rev-vdW-DF2 predicts that MoS2Se6W3 [#156] (ε_[11-20] = +2.4%, uniaxial) (remark: doubtful) has a CBM effective mass of 0.58 m₀.

DFT (PBEsol) predicts that Co2Ag3Cu [P2/m] (+1.5% shear strain between [100] and [010]) has a mean nearest-neighbour (NN) spacing of 2.562 Å, a shortest Ag–X distance (X in the first shell) of 2.617 Å and a maximum distance from Ag to its first-shell neighbors of 2.845 Å.

PBE+U predicts that LiV2ZnO6 [R3] has a total magnetic moment per atom of 0.10 Bohr magnetons per atom.

DFT (PBEsol) gives Cu7InO4 [#12] ((001) plane strained biaxially by -3%) (remark: without LO-TO splitting) a maximum zone-center phonon frequency (no LO-TO splitting) of 668 cm^-1.

LAK gives AsBaGeNi2 [#12] (C2/m atomic arrangement with 56% mixed pairs) (remark: doubtful: it includes the strain energy of another functional's geometry) an energy relative to the C2/m ordering with 44% unlike pairs of -8.126 meV/atom.

DFT (PBEsol) gives LaP3O8 [Cm] a direction-averaged hole mass mh (harmonic mean) of 1.774 m₀.

PBEsol+D3(BJ) gives CdMg3O6Zn2 [#8] (remark: doubtful) a direction-averaged hole mass mh (harmonic mean) of 0.943 m₀.

In the lab, GaSb (F-43m) shows a band gap of 0.68 eV (zinc-blende, direct). PBE0 predicts that zinc-blende GaSb [F-43m] has a computed energy band gap of 1.28 eV.

As measured, unstrained Cu2O (cuprite, Pn-3m) has a band gap of 2.17 eV. GW (G₀W₀@PBE) predicts that cuprite (dicopper oxide) (ε_[001] = +1.5%, uniaxial) has a computed energy band gap of 1.26 eV.

DFT-LDA predicts that NbSe4V [#187] has a total magnetic moment per atom of 0.10 Bohr magnetons per atom.

DFT (PBEsol) gives Al2MnTe4 [#42] ((001) plane strained biaxially by -1.6%) a lattice constant a of 8.180 Å, a unit-cell edge length b of 8.205 Å, a c-axis length of 12.38 Å, a theoretical density of 4.950 g/cm3, a mean nearest-neighbour (NN) spacing of 2.634 Å and a shortest Te–X distance (X in the first shell) of 2.629 Å.

DFT (r2SCAN) gives AgMnO8Si3 [#7] a total magnetic moment per atom of 0.31 Bohr magnetons per atom.

MACE-MPA-0+D3(BJ) (machine-learned potential) predicts that AgIO4 [#121] has an elastic stiffness constant C44 of 6.05 GPa and a Voigt-Reuss-Hill Poisson ratio ν_VRH of 0.349.

SevenNet-l3i5+D3(BJ) (machine-learned potential) predicts that In2NP [#26] (ε_[100] = +2%, uniaxial) has a strain-induced change in total energy of 1.707 meV/atom and a longitudinal stress in uniaxial tension (+) or compression (−) of 1.377 GPa.

DFT-LDA predicts that Co2Ta [#227] (remark: doubtful) has a formation energy per atom of -0.31 eV/atom.

PBE+D3(BJ) predicts that AlBP2 [P-3m1] (at 0.5 GPa) has a volume of 14.2 A^3/atom.

GFN1-xTB (tight binding) predicts that 1T-NbSe2 [P-3m1] (-1.5% biaxial strain in the (0001) plane, other dimensions held) (remark: without LO-TO splitting) has a maximum zone-center phonon frequency (no LO-TO splitting) of 288 cm^-1.

DFT (r2SCAN) predicts that AuLa [#63] has a computed energy band gap of 0.00 eV.

rev-vdW-DF2 predicts that CSiSnV [#160] has a theoretical density of 5.336 g/cm3, a mean nearest-neighbour (NN) spacing of 2.136 Å, a lattice constant a of 3.182 Å, a c-axis length of 44.66 Å and a mean first-shell distance ⟨R⟩ for the V site of 2.575 Å.

r2SCAN+rVV10 predicts that Hf2O10Sn3 [#166] has a computed energy band gap of 1.48 eV.

HSE06@PBE gives Mo4Se3Te5 [#6] a computed Eg^dir of 1.226 eV.

WC predicts that CuInOTe [#25] has a DOS within ~0.2 eV of EF of 0.309 states/eV per atom and an average Fermi velocity of 4.324 10⁵ m/s.

PET-OMat-S (machine-learned potential) predicts that FeIr2Ni [#187] has a formation energy per atom of -0.02 eV/atom.

DFT (PBEsol) gives Fe4Sb2Zr3 [#189] (under 6 GPa pressure) a volume of 15.7 A^3/atom.